Computed values

1. HfO2: monoclinic HfO2 with 2 N added and 1 O removed, in charge state −2, structure bed711: r2SCAN total energy change from the initial state -0.06 eV
2. double perovskite NbScBa2O6 (Fm-3m): r2SCAN ρ 6.04 g/cm3, formation energy with respect to competing phases -88 meV atom⁻¹, energy of cohesion 6.56 eV atom⁻¹
3. orthorhombic BaRaO2 (Pmmn): r2SCAN calculated bandgap 2.24 eV
4. orthorhombic InNa3Cs2O4 (Ibam): HSE06 calculated Eg (direct) 3.54 eV
5. crystal of GaSb with beryllium doping of 10^19.8 per cm³, thermally annealed at 400 °C following 700 °C growth at anion share 1 under hydrogen at 10^−1 bar: HSE (33% exact exchange) with PBEsol spin-orbit shift acceptor level above the valence band maximum 0.0107 eV
6. tetragonal Mg2LaGe2 (P4/mmm): r2SCAN ρ 4.92 g/cm3, formation energy with respect to competing phases 16 meV atom⁻¹, energy of cohesion 3.65 eV atom⁻¹, D(EF) 0.32 per eV per atom
7. tetragonal Ga3Zn2TlS8 (P-4): r2SCAN+rVV10 ρ 4.38 g/cm3, formation energy with respect to competing phases 44 meV atom⁻¹, energy of cohesion 3.58 eV atom⁻¹
8. 4H-SiC, doped with 10^19.35 cm⁻³ Al, grown at 2200 °C with anion share 1: our DFT code (r2SCAN) log₁₀ of the hole density in cm⁻³ 18.59, compensating charge density (log10 of the value in cm⁻³) 14.13, supersaturation (μ − μ_sat) -1.23 eV
9. hexagonal TaAs (P-6m2): r2SCAN+rVV10 calculated bandgap 0.00 eV
10. Cd4BeTe5 (Imm2): an optimally tuned hybrid (PBE-based) optimally tuned short-range exact-exchange fraction 34.1 %, spread Ω of the Wannier function used in the optimal tuning 3.54 Å²
11. wolframite TaInO4 (P2/c): a hybrid's calculation of manganese's light (HSE06 ΔSCF on r2SCAN+U's structure, scaled to measurement) photon energy of the ²E_g → ⁴A_2g line of tetravalent manganese 1.77 eV
12. tetragonal GaBeAsI (I-4m2): HSE06+D3 calculated bandgap 0.75 eV
13. orthorhombic PaNdN2Se (Pnnm): r2SCAN (remark: 4f levels left out) calculated bandgap 1.57 eV
14. YBi2O4Cl (P4/mmm): r2SCAN ρ 7.51 g/cm3, formation energy with respect to competing phases -77 meV atom⁻¹, energy of cohesion 4.88 eV atom⁻¹
15. Li2CaO2 (P-3m1): r2SCAN formation energy -2.46 eV atom⁻¹
16. trigonal Cd2SF2 (P-3m1): r2SCAN+rVV10 V/N 15.8 Å³ per atom
17. orthorhombic PdCa3 (Pnma): r2SCAN ρ 2.99 g/cm3, formation energy with respect to competing phases 0 meV atom⁻¹, energy of cohesion 3.01 eV atom⁻¹, D(EF) 0.59 per eV per atom
18. α-GaAgO2: DD-r2SCANH with spin-orbit coupling DD-r2SCANH minimum direct gap minus fundamental gap 1.38 eV
19. tetragonal Ta5Si2Sb(001) slab (I4/mcm): r2SCAN+rVV10 surface energy per unit area 2.32 J/m2
20. orthorhombic InSmBa2Te5 (Cmc21), interstitial H atom (H(i)): the study of a defect (r2SCAN+rVV10, against HSE06's band edges) formation energy of H_i⁺ at the VBM 0.90 eV, defect formation energy (DFE) with EF at the center of the band gap, under defect-favoring growth conditions 1.58 eV
21. LaCuS2 (R-3m): r2SCAN+rVV10 V/N 29.2 Å³ per atom; vs observed: LaCuS2 (P21/c): volume = 20.86 Å³/atom (diffraction)
22. δ3-MoN: r2SCAN+rVV10 ρ 9.15 g/cm3, formation energy with respect to competing phases 22 meV atom⁻¹, energy of cohesion 5.99 eV atom⁻¹, D(EF) 0.33 per eV per atom; vs observed: MoN (hexagonal): density = 9.18 g/cm³ (theoretical density)
23. monoclinic Lu3NaO5 (C2/m): r2SCAN calculated bandgap 4.09 eV
24. monoclinic Hf2Br6Cl (C2/m): vdW-DF-cx formation energy -1.42 eV atom⁻¹
25. TlPbI3 (Cmcm), (001) surface: r2SCAN+rVV10 surface energy per unit area 0.22 J/m2
26. Nb2TeSe2O13 (C2), (001) surface: r2SCAN+rVV10 semilocal ionisation potential IP = E_vac − EV 8.89 eV, χ (semilocal DFT) 6.99 eV
27. rhombohedral ordered Mg0.25Cd0.75Cl2 (R-3m), gap: HSE06, wavelength: 589, thickness: 500: r2SCAN+rVV10 with independent particles and HSE06's gap, at long wavelengths static refractive index in the independent-particle approximation 1.81, static birefringence Δn (IPA) 0.040
28. AlN: AlN with 1 Sc and 2 H added, and 1 Al removed, in charge state +2, structure 8a1606: our DFT code (PBEsol) total energy change from the initial state -0.04 eV
29. trigonal PbK2F6 (P-3m1): r2SCAN+rVV10 conduction-band density of states effective mass 0.93 m₀, m*e along the lightest axis 0.85 m₀, electron effective mass in the heaviest direction 1.26 m₀, energy separation to the next conduction band at the CBM 5.00 eV, density of states effective mass of holes mdh 18.41 m₀, hole effective mass in the lightest direction 4.55 m₀
30. tetragonal ZrGeTe (P4/nmm): r2SCAN ρ 6.76 g/cm3, energy of cohesion 4.84 eV atom⁻¹, D(EF) 0.216 per eV per atom; vs observed: density = 7.66 g/cm³ (tetragonal, X-ray density)
31. lithium complexed with oxygen in Al3Ga33N36: HSE06 with charge correction, and PBE+U band edges corrected to HSE06 trap energy measured from the top of the valence band 1.030 eV
32. ZrN-gated HfO2/SiO2 (t_HfO2 = 2.3 nm, t_SiO2 = 0.7 nm, Al ×2 and Ti ×1 in cap plane, VO ×3 in O plane, vacancy ×4 in contact plane, O ×2 in 2nd plane): VASP (PBE) VT 1.00 V, channel charge density 5.57e-06 10¹²/cm², effective work function of the gate electrode (Φm,eff) 5.21 eV